As measured, C7H13ClN2O (P-1) has a volume of 9.50 Å³/atom (diffraction). With r²SCAN+rVV10, we obtain for C7H13ClN2O (P-1) a cell volume per atom of 8.9 Å3/atom.
Calculations on BiInS2 (R3m) with r²SCAN+rVV10 yield a cell volume per atom of 26.8 Å3/atom.
Calculations on La4Co3RuO12 (P-1) with r²SCAN+U yield a cell volume per atom of 12.1 Å3/atom.
Calculations on Li3MnO2F2 (Cmmm) with r²SCAN+U yield a cell volume per atom of 8.7 Å3/atom.
With r2SCAN meta-GGA, we obtain for Sc6PN2S3 (C2/m) a cell volume per atom of 15.7 Å3/atom.
With r²SCAN+rVV10, we obtain for C16H18ClNO (P-1) a cell volume per atom of 8.9 Å3/atom.
Calculations on LaYMg (Cmcm) with r2SCAN meta-GGA yield a cell volume per atom of 31.5 Å3/atom.
Calculations on CsRbMgBr4 (P21/m) with r²SCAN+rVV10 yield a cell volume per atom of 36.5 Å3/atom.